Ag1 Au2 Bi1 in P6̄m2, No. 187 (using the Au₂AgSn cell parameters) was studied in GGA-PBEsol, where its theoretical band gap equals 0.00 eV.
Within HSE06, double perovskite Cs₂CuBiCl₆ is found to have a theoretical band gap of 2.12 eV.
Sr2TiSnO6 in P4/mmm was studied in GGA-PBEsol, where its theoretical band gap equals 1.85 eV.
Within revPBE, PIN in Amm2, No. 38 (under biaxial strain of -2% in the (100) plane) is found to have a theoretical band gap of 2.87 eV.
Within GW (G0W0@PBE), GaAlN2 in P3m1 is found to have a theoretical band gap of 4.10 eV.
Ge5 Pb1 Si4 in I4̄m2, No. 119 (under biaxial strain of +1% in the (001) plane) was studied in GGA-PBE, where its theoretical band gap equals 0.00 eV.
hafnium(IV) oxide in Pca2₁, No. 29 was studied in HSE06@PBE, where its theoretical band gap equals 6.30 eV. In experiments on HfO2 (phase not stated), the band gap is 5.6 eV.
Within HSE06@PBE, Al1 Ba1 La1 O4 in I4mm, No. 107 is found to have a theoretical band gap of 4.60 eV.
Al1 N5 Nb1 W3 in P3m1, No. 156 was studied in r²SCAN, where its theoretical band gap equals 0.00 eV.
ordered Ge₀.₂Si₀.₈ in Cm, No. 8 (under biaxial strain of -1% in the (100) plane) was studied in PBE0@PBE, where its theoretical band gap equals 1.60 eV. Measurements on Ge0.2Si0.8 (alloy, amorphous) find an optical gap of 1.62 eV (film, hydrogenated (a-Si1-xGex:H), glow discharge).
Within LAK, Cr1 N3 Ti1 V1 in P3̄m1, No. 164 (using the CrTiNbN₃ cell parameters) is found to have a theoretical band gap of 0.00 eV.
Ca1 Li1 Nb1 O6 Sn1 in F4̄3m, No. 216 was studied in revPBE, where its theoretical band gap equals 3.56 eV.
Within HSE06@PBE, 1T-hafnium(IV) sulfide in P3̄m1, No. 164 (-3.6% biaxial (0001) strain at constant perpendicular cell length) is found to have a theoretical band gap of 1.25 eV. As measured, HfS2 (P-3m1) has a band gap of 1.96 eV (n-type).
Within HSE03, In1 N3 Sc2 in I4/mmm, No. 139 (under biaxial strain of -1% in the (001) plane) is found to have a theoretical band gap of 1.34 eV.
C2 Hg1 Ti2 in P4mm, No. 99 (using the Ti₂HgN₂ cell parameters) was studied in r²SCAN, where its theoretical band gap equals 0.00 eV.
ordered MoS₀.₂₅Se₁.₇₅ in Cm, No. 8 (under biaxial strain of +1.6% in the (100) plane) was studied in PBE0@PBE, where its theoretical band gap equals 1.78 eV.
vacancy-ordered double perovskite cesium titanium(IV) chloride (at a pressure of 2 GPa) was studied in GGA-PBE, where its theoretical band gap equals 2.22 eV. As measured, Cs2TiCl6 (Fm-3m) has an optical gap of 2.54 eV (film, optical absorption onset).
Pb1 S2 Sn1 in Pmc2₁, No. 26 was studied in GLLB-SC, where its theoretical band gap equals 1.58 eV. When Pb1 S2 Sn1 (Pnma) is measured, the optical gap is 1.05 eV.
Within r2SCAN+D3(BJ), Ag1 Au1 Cl3 Cs1 in Ama2, No. 40 (+3.6% biaxial (001) strain at constant perpendicular cell length) is found to have a theoretical band gap of 2.46 eV.
D022 titanium trialuminide in I4/mmm, No. 139 was studied in vdW-DF-cx, where its theoretical band gap equals 0.00 eV. In the lab, TiAl3 (phase not stated) shows a band gap of 0 eV (metallic, no gap).
Within r²SCAN, B1 hafnium(IV) carbide (under biaxial strain of -3% in the (001) plane) is found to have a theoretical band gap of 0.00 eV.
Within HSE06@PBE, silver(I) tellurite in Pma2, No. 28 is found to have a theoretical band gap of 2.40 eV.
As1 Be2 Bi1 K2 in P6̄m2, No. 187 was studied in SCAN, where its theoretical band gap equals 0.49 eV.
Within vdW-DF-cx, Co1 Ti1 in Pm3̄m, No. 221 is found to have a theoretical band gap of 0.00 eV. Measurements on it find a band gap of 0 eV (a metal, no gap).